Simulation summary

## CdZn5S4Se2 in P3m1
DFT (PBE) results
lattice parameter along the a axis: 3.969 Å
unit-cell parameter c: 19.56 Å
crystallographic density Dx: 4.515 g/cm3
mean nearest-neighbour distance: 2.388 Å
shortest Se–neighbor distance in the first coordination shell: 2.458 Å
longest Se–neighbour distance in the first coordination sphere: 2.664 Å

## hexagonal ordered Sn0.5Si0.5C in P6_3mc, uniaxially strained by +1.5% along [11-20]
DFT (PBEsol) results
lattice parameter along the a axis: 3.323 Å
unit-cell parameter c: 10.90 Å
crystallographic density Dx: 5.390 g/cm3
mean nearest-neighbour distance: 1.951 Å
shortest Sn–neighbor distance in the first coordination shell: 2.099 Å
longest Sn–neighbour distance in the first coordination sphere: 2.196 Å

## monoclinic Hf1 O8 Ti1 W2 in Pm, uniaxially strained by -2% along [010]
DFT (PBEsol) results
lattice parameter along the a axis: 4.844 Å
cell length b: 2.860 Å
unit-cell parameter c: 9.695 Å
crystallographic density Dx: 8.926 g/cm3
mean nearest-neighbour distance: 1.967 Å
shortest W–neighbor distance in the first coordination shell: 1.943 Å

## Ga5Al2P2As5 in R3m
DFT (PBE) results
lattice parameter along the a axis: 4.012 Å
unit-cell parameter c: 68.80 Å
crystallographic density Dx: 4.357 g/cm3
mean nearest-neighbour distance: 2.441 Å
shortest Al–neighbor distance in the first coordination shell: 2.429 Å
longest Al–neighbour distance in the first coordination sphere: 2.482 Å

## rhombohedral Mg6 S7 Zn1 in R-3m, uniaxially strained by -1% along [0001]
DFT (PBEsol) results
lattice parameter along the a axis: 3.655 Å
unit-cell parameter c: 61.84 Å
crystallographic density Dx: 3.032 g/cm3
mean nearest-neighbour distance: 2.568 Å
shortest Zn–neighbor distance in the first coordination shell: 2.531 Å
longest Zn–neighbour distance in the first coordination sphere: 2.531 Å

## monoclinic Ge1 O7 Si1 Y2 in Cm
r2SCAN meta-GGA results
lattice parameter along the a axis: 6.948 Å
cell length b: 9.067 Å
unit-cell parameter c: 4.841 Å
crystallographic density Dx: 4.347 g/cm3
mean nearest-neighbour distance: 1.779 Å
interaxial angle β in the conventional cell: 102.0 °

## rhombohedral Ga1 O3 Sc1 in R3c
DFT (PBE) results
lattice parameter along the a axis: 5.216 Å
unit-cell parameter c: 13.93 Å
crystallographic density Dx: 4.936 g/cm3
mean nearest-neighbour distance: 1.975 Å
shortest Sc–neighbor distance in the first coordination shell: 2.076 Å
longest Sc–neighbour distance in the first coordination sphere: 2.179 Å

## trigonal Hf3 Ta2 in P3m1
DFT (PBEsol) results
lattice parameter along the a axis: 3.039 Å
unit-cell parameter c: 25.10 Å
crystallographic density Dx: 14.85 g/cm3
mean nearest-neighbour distance: 3.029 Å

## orthorhombic ordered Hf0.75Ti0.25C in Pmmm, (001)-plane biaxial strain: -2%
DFT (PBEsol) results
lattice parameter along the a axis: 3.145 Å
cell length b: 4.451 Å
unit-cell parameter c: 6.484 Å
crystallographic density Dx: 11.55 g/cm3
mean nearest-neighbour distance: 2.223 Å
shortest C–neighbor distance in the first coordination shell: 2.218 Å

## theta-Al2O3 in C2/m, uniaxially strained by -1.2% along [001]
DFT (PBEsol) results
lattice parameter along the a axis: 11.88 Å
cell length b: 2.920 Å
unit-cell parameter c: 5.569 Å
crystallographic density Dx: 3.607 g/cm3
mean nearest-neighbour distance: 1.788 Å
shortest Al–neighbor distance in the first coordination shell: 1.755 Å
measured: Al2O3 (C2/m): a = 11.854, b = 2.904, c = 5.622 Å (neutron powder diffraction, on the paper's own axes); unstrained Al2O3 (θ, C2/m): density = 3.56 g/cm³ (293 K)

## cubic Ba2 O6 Os1 Zn1 in Fm-3m, under an applied pressure of 3 GPa
DFT (PBEsol) results
lattice parameter along the a axis: 7.987 Å
crystallographic density Dx: 8.163 g/cm3
mean nearest-neighbour distance: 2.116 Å
measured: Ba2 O6 Os1 Zn1 (double perovskite, Fm-3m) at ambient pressure: a = 8.098 Å

## AlB5N6 in R32
PBE+D3(BJ) results
lattice parameter along the a axis: 4.527 Å
unit-cell parameter c: 19.29 Å
crystallographic density Dx: 2.402 g/cm3
mean nearest-neighbour distance: 1.487 Å

## Hf2N in P42/mnm, +2.25% biaxial strain in the (001) plane
DFT (PBEsol) results
lattice parameter along the a axis: 5.406 Å
unit-cell parameter c: 3.186 Å
crystallographic density Dx: 13.23 g/cm3
mean nearest-neighbour distance: 2.226 Å
shortest Hf–neighbor distance in the first coordination shell: 2.226 Å
longest Hf–neighbour distance in the first coordination sphere: 2.268 Å

## rhombohedral B2 Mg1 O6 Ti1 in R-3, (11-20)-plane biaxial strain: -0.8%
DFT (PBE) results
lattice parameter along the a axis: 4.668 Å
unit-cell parameter c: 14.65 Å
crystallographic density Dx: 3.400 g/cm3
mean nearest-neighbour distance: 1.518 Å
shortest O–neighbor distance in the first coordination shell: 1.385 Å
longest O–neighbour distance in the first coordination sphere: 1.387 Å

## hexagonal Al2 Eu4 Si3 in P6_3/mmc
PBE+U results
lattice parameter along the a axis: 5.713 Å
unit-cell parameter c: 16.30 Å

## tetragonal Au1 Mn2 Zn1 in P4/mmm
DFT (PBE) results
remark: not the ground state
lattice parameter along the a axis: 3.171 Å
unit-cell parameter c: 6.119 Å
crystallographic density Dx: 10.04 g/cm3
mean nearest-neighbour distance: 2.693 Å
shortest Au–neighbor distance in the first coordination shell: 2.761 Å
longest Au–neighbour distance in the first coordination sphere: 3.171 Å

## β-FeP4 in C2/c, -4.5% biaxial strain in the (001) plane
DFT (PBEsol) results
lattice parameter along the a axis: 4.788 Å
cell length b: 9.844 Å
unit-cell parameter c: 11.16 Å
crystallographic density Dx: 4.540 g/cm3
mean nearest-neighbour distance: 2.105 Å
shortest Fe–neighbor distance in the first coordination shell: 2.082 Å
measured: FeP4 (C2/c): a = 5.054, b = 10.407, c = 11.069 Å (crystal structure determination, on the paper's own axes); unstrained FeP4 (monoclinic, P21/c): density = 4.133 g/cm³

## monoclinic As2 In4 P1 Sb1 in Pm, (001)-plane biaxial strain: -0.75%
DFT (PBEsol) results
lattice parameter along the a axis: 7.472 Å
cell length b: 4.308 Å
unit-cell parameter c: 7.566 Å
crystallographic density Dx: 5.502 g/cm3
mean nearest-neighbour distance: 2.614 Å
shortest P–neighbor distance in the first coordination shell: 2.552 Å

## trigonal Mo1 S2 Se2 W1 in P3m1, (0001)-plane biaxial strain: +1%
PBE+D3(BJ) results
lattice parameter along the a axis: 3.243 Å
unit-cell parameter c: 12.35 Å
crystallographic density Dx: 7.410 g/cm3
mean nearest-neighbour distance: 2.454 Å
shortest S–neighbor distance in the first coordination shell: 2.411 Å
longest S–neighbour distance in the first coordination sphere: 2.418 Å

## rhombohedral Ag1 As1 Cl1 Ni1 in R3m, under an applied pressure of 10 GPa
DFT (PBEsol) results
lattice parameter along the a axis: 3.091 Å
unit-cell parameter c: 22.54 Å
crystallographic density Dx: 7.400 g/cm3
mean nearest-neighbour distance: 2.346 Å
shortest As–neighbor distance in the first coordination shell: 2.280 Å
longest As–neighbour distance in the first coordination sphere: 2.419 Å

## monoclinic Cu4 Li3 Nb1 O8 in C2/m, uniaxially strained by -1.2% along [001]
DFT (PBEsol) results
lattice parameter along the a axis: 10.86 Å
cell length b: 5.666 Å
unit-cell parameter c: 5.760 Å
crystallographic density Dx: 5.408 g/cm3
mean nearest-neighbour distance: 1.983 Å
shortest O–neighbor distance in the first coordination shell: 1.945 Å

## rhombohedral Al1 Ga1 In2 O6 in R3
DFT (PBEsol) results
lattice parameter along the a axis: 5.205 Å
unit-cell parameter c: 13.58 Å
crystallographic density Dx: 6.601 g/cm3
mean nearest-neighbour distance: 1.956 Å

## orthorhombic S5 V2 in Cmmm, under an applied pressure of 1 GPa
DFT (PBE) results
lattice parameter along the a axis: 4.597 Å
cell length b: 14.68 Å
unit-cell parameter c: 4.497 Å
crystallographic density Dx: 2.870 g/cm3
mean nearest-neighbour distance: 2.259 Å
shortest S–neighbor distance in the first coordination shell: 2.200 Å
measured: S5 V2 (phase not stated) at ambient pressure: density = 3 g/cm³ (288 to 298 K)

## monoclinic Nb1 S4 W1 in Cm, (100)-plane biaxial strain: -2.4%
PBE+D3(BJ) results
lattice parameter along the a axis: 11.99 Å
cell length b: 3.153 Å
unit-cell parameter c: 5.475 Å
crystallographic density Dx: 6.577 g/cm3
mean nearest-neighbour distance: 2.406 Å
shortest S–neighbor distance in the first coordination shell: 2.398 Å

## cubic Cu1 O2 in Fd-3m, under an applied pressure of 2 GPa
DFT (PBE) results
lattice parameter along the a axis: 8.196 Å
crystallographic density Dx: 4.610 g/cm3
mean nearest-neighbour distance: 1.938 Å
shortest Cu–neighbor distance in the first coordination shell: 1.938 Å
longest Cu–neighbour distance in the first coordination sphere: 1.938 Å
dilatation ΔV/V: -2.874 %

## tetragonal Er1 In2 Ni9 in P4/mbm
DFT (PBE) results
lattice parameter along the a axis: 8.209 Å
unit-cell parameter c: 4.820 Å
measured: a = 8.19, c = 4.801 Å (YNi9In2 type)

## monoclinic Hf4 Sn1 Zn1 in C2/m, (001)-plane biaxial strain: -3%
DFT (PBEsol) results
lattice parameter along the a axis: 10.31 Å
cell length b: 3.537 Å
unit-cell parameter c: 6.850 Å
crystallographic density Dx: 12.58 g/cm3
mean nearest-neighbour distance: 2.884 Å
shortest Sn–neighbor distance in the first coordination shell: 2.982 Å

## tetragonal Hf2 S8 Ti1 Zr1 in P-42m
DFT-LDA results
lattice parameter along the a axis: 6.080 Å
unit-cell parameter c: 6.140 Å
crystallographic density Dx: 5.505 g/cm3
mean nearest-neighbour distance: 2.431 Å
shortest Zr–neighbor distance in the first coordination shell: 2.565 Å
longest Zr–neighbour distance in the first coordination sphere: 2.737 Å

## monoclinic Hf1 Se2 Te2 Zr1 in Pm, uniaxially strained by -1.6% along [001]
PBE+D3(BJ) results
lattice parameter along the a axis: 6.378 Å
cell length b: 3.811 Å
unit-cell parameter c: 6.473 Å
crystallographic density Dx: 7.208 g/cm3
mean nearest-neighbour distance: 2.727 Å
shortest Hf–neighbor distance in the first coordination shell: 2.639 Å

## monoclinic Nb2 S8 Ti1 V1 in Cm, (001)-plane biaxial strain: +2%
DFT (PBEsol) results
lattice parameter along the a axis: 14.58 Å
cell length b: 4.895 Å
unit-cell parameter c: 7.567 Å
crystallographic density Dx: 3.519 g/cm3
mean nearest-neighbour distance: 2.325 Å
shortest Ti–neighbor distance in the first coordination shell: 2.263 Å

## trigonal Cd2 S3 Se1 Zn2 in P3m1, uniaxially strained by +2.4% along [1-100]
DFT (PBEsol) results
lattice parameter along the a axis: 4.038 Å
unit-cell parameter c: 13.19 Å
crystallographic density Dx: 4.814 g/cm3
mean nearest-neighbour distance: 2.408 Å
shortest Zn–neighbor distance in the first coordination shell: 2.318 Å
longest Zn–neighbour distance in the first coordination sphere: 2.436 Å

## Se4 Sn1 Zr1, isolated sheet
DFT (PBEsol) results
lattice parameter along the a axis: 3.708 Å
cell length b: 6.698 Å
mean nearest-neighbour distance: 2.685 Å
vertical distance between the top and bottom atoms: 3.199 Å
shortest Zr–neighbor distance in the first coordination shell: 2.674 Å
longest Zr–neighbour distance in the first coordination sphere: 2.713 Å